Benchmark for KBaYSi2O7 (P21/c)

Volume
- lab: 14.76 Å³/atom (diffraction)
- calculated, DFT (r2SCAN): 14.8 Å³/atom